First-principles data

| compound | space group | case | expt. | method | remark | result |
|---|---|---|---|---|---|---|
| CsMn₂SbS | Cmcm | - | - | r2SCAN+rVV10 | - | magnetic moment 0.00 μB/atom |
| Na₃Sb | Cmcm | - | - | PBE | - | magnetic moment 0.00 μB/atom |
| CrTaSiO₆ | P4₂nm | - | - | r2SCAN+U | - | density 6.74 g/cm³ |
| NaBiO₂ | Fdd2 | - | NaBiO2 (C2/c): volume 15.60 Å³/atom (diffraction) | r2SCAN+rVV10 | - | volume 15.0 Å³/atom |
| Y₂HgSe₄ | Fd3̄m | - | - | r2SCAN+rVV10 | - | volume 28.6 Å³/atom |
| Y₂CrO₅ | Pnma | - | - | r2SCAN+U | - | formation energy -3.28 eV/atom |
| U₃B₂N₂ | R3̄m | - | - | r²SCAN | - | density 13.98 g/cm³; energy above competing phases 78 meV/atom; cohesive energy 6.52 eV/atom; states at Fermi level 0.96 per eV per atom |
| CsB₂F₇ | P2₁2₁2 | - | - | PBE | - | calculated least direct gap 7.80 eV |
| BaGe₇P₁₂ | R3̄ | - | - | r2SCAN+rVV10 | - | formation energy -0.23 eV/atom |
| ScTaB₄ | P6/mmm | - | - | r²SCAN | - | calculated band gap 0.00 eV |
| SiO₂ | Ama2 | start: r²SCAN | SiO2 (phase not stated): band gap 9.0 eV (indirect) | GW (G0W0@r2SCAN) | - | calculated band gap 9.68 eV |
| BaSrAl₈Te₁₄ | P1 | - | - | r2SCAN+rVV10 | - | density 4.60 g/cm³; energy above competing phases 37 meV/atom; cohesive energy 3.67 eV/atom |
| Ce₂Mn₂Cu₉Zn₆ | R3̄m | - | - | PBE | - | magnetic moment 0.00 μB/atom |
| RuP₄H₄ | C2/c | - | - | HSE06 | - | calculated band gap 2.16 eV |
| PbCuF6 | P-1 | - | - | r²SCAN | - | density 5.79 g/cm³; energy above competing phases -21 meV/atom; cohesive energy 3.49 eV/atom |
| Ra₃BaSi₂O₄ | P2₁/m | - | - | r²SCAN | - | density 6.43 g/cm³; cohesive energy 5.01 eV/atom |
| NdTaO₄ | Cmcm | - | - | PBE | 4f levels left out | calculated band gap 2.92 eV |
| KMn(SeO₄)₂ | P1̄ | - | - | r²SCAN | - | magnetic moment 0.00 μB/atom |
| LiTlCl₂ | P6₃mc | - | - | r2SCAN+rVV10 | - | density 4.53 g/cm³; energy above competing phases 84 meV/atom; cohesive energy 3.24 eV/atom |
| Th₃Pd₃Sb₄ | I4̄3d | - | - | r²SCAN | - | formation energy -1.15 eV/atom |
| CaPtPb | Pnma | - | - | r²SCAN | - | density 10.38 g/cm³; energy above competing phases -38 meV/atom; cohesive energy 4.33 eV/atom; states at Fermi level 0.48 per eV per atom |
| BaSbO₂Cl | Cmcm | - | - | r²SCAN | - | magnetic moment 0.00 μB/atom |
| Fe₂Co₂Zn | R3̄m | - | - | r²SCAN | - | volume 11.7 Å³/atom |
| Ti₅BSb₃ | P6₃/mcm | - | - | r²SCAN | - | magnetic moment 0.00 μB/atom |